DFT results

SnPb₄S₄Se [R3̄m] (biaxial ε∥ = -1%, (0001) plane) was studied in PET-MAD-S 1.6 (machine-learned potential), where its min. optical phonon freq. at Γ (imag. as negative) equals 23.47 cm^-1. Within PBEsol, ordered InP₀.₂₅As₀.₂₅Sb₀.₅ [Pmm2] (pressurized to 3 GPa) is found to have an average volume per atom of 29.0 Å^3/atom. Within HSE06, kesterite-type SnCu₂MgSe₄ is found to have a formation enthalpy of -0.65 eV atom⁻¹. Within PBEsol, Y2NBi [P4/nmm] (+2% biaxial strain in the (110) plane) (remark: without LO-TO splitting) is found to have an ω_max(Γ) of 491 cm^-1. Within PBEsol, Al₂Ru₇ [P3̄m1] is found to have a bulk modulus of 265 GPa. Within r²SCAN, AlCuSiSe₄ [I4̄] (remark: doubtful) is found to have a harmonic mean of the directional hole effective masses of 0.877 m₀. Within r²SCAN, palmierite-type V₂Sr₃O₈ is found to have a min. optical phonon freq. at Γ (imag. as negative) of -68.54 cm^-1, an ε∞ (isotropic average) of 3.590, a direction-averaged n(0) of 1.895 and a Δn (ne − no) of 0.012. Within rMS-RPBEl, Pt3Pd [I4/mmm] is found to have an average volume per atom of 14.9 Å^3/atom. Within HSE06, GaIn₂BSb₂P₂ [Pmm2] is found to have a D(E) averaged from about 0.2 eV below to about 0.2 eV above EF of 0.063 states/eV per atom. Rb2CsNbO4 [I-42m] was studied in HSE06, where its calculated band gap Eg equals 4.84 eV. Within HSE06, ordered RbVBr₀.₅Cl₂.₅ [Amm2] (remark: not the ground state; doubtful: it includes the strain energy of another functional's geometry) is found to have an E_mix (ref. RbVBr₃ and RbVCl₃, both P63/mmc) of 18.96 meV atom⁻¹. half-Heusler SnIrNb was studied in PBEsol, where its average volume per atom equals 19.5 Å^3/atom. Cu₅Ti [F4̄3m] was studied in HSE06, where its D(E) averaged from about 0.2 eV below to about 0.2 eV above EF equals 0.498 states/eV per atom. TaLuO₄ [P2/c] was studied in r²SCAN (remark: without LO-TO splitting), where its ω_max(Γ) equals 822 cm^-1. InNaRb₂I₄ [P2/m] (biaxial ε∥ = +0.75%, (100) plane) was studied in r²SCAN, where its min. optical phonon freq. at Γ (imag. as negative) equals 23.02 cm^-1, its ε∞ (isotropic average) equals 3.388 and its direction-averaged n(0) equals 1.841. Within r2SCAN+rVV10, RuCoCaGe₂ [I4̄m2] is found to have an average volume per atom of 16.9 Å^3/atom. Within PBEsol, Rb3AgI2 [Immm] is found to have an average volume per atom of 47.8 Å^3/atom. Within MACE-MPA-0 (machine-learned potential), Co₅Nb [Cmmm] is found to have a modulus of rigidity (Hill average) of 100.6 GPa, an isotropic Young's modulus in the Voigt–Reuss–Hill (VRH) scheme of 259.3 GPa, a ν (Hill average) of 0.289, a longitudinal wave velocity of the polycrystalline aggregate of 6.128 km s⁻¹, a transverse elastic wave velocity in the polycrystal of 3.339 km s⁻¹ and a Debye temperature derived from elastic moduli of 485.8 K. Sr2NiO2F2 [I4/mmm] was studied in BLYP (remark: doubtful: it includes the strain energy of another functional's geometry), where its formation enthalpy equals -2.81 eV atom⁻¹. Sr₃BaSbBr₅ [Imm2] (biaxial ε∥ = -1.6%, (010) plane) was studied in DSH, where its calculated smallest direct gap equals 2.828 eV. Bi₃Sn₂Zn₂As [C2] was studied in r²SCAN, where its bulk modulus equals 44 GPa. Within r²SCAN, Mn₂SrSb₂ [P3̄m1] ((0001) plane strained biaxially by +2%, remaining dimensions unchanged) (remark: not the ground state; doubtful: it relaxed to a cell whose proportions differ from the given one's by over 8%; without LO-TO splitting) is found to have an ω_max(Γ) of 174 cm^-1. ordered NbHfGe₀.₅Si₀.₅ [P4mm] was studied in r2SCAN+SOC, where its calculated band gap Eg equals 0.00 eV. Within PBEsol, scheelite-type VScO₄ [I4₁/a] (remark: without LO-TO splitting) is found to have an ω_max(Γ) of 820 cm^-1. In experiments on it, the highest zone-centre phonon is 826.1 cm⁻¹ (powder, Raman).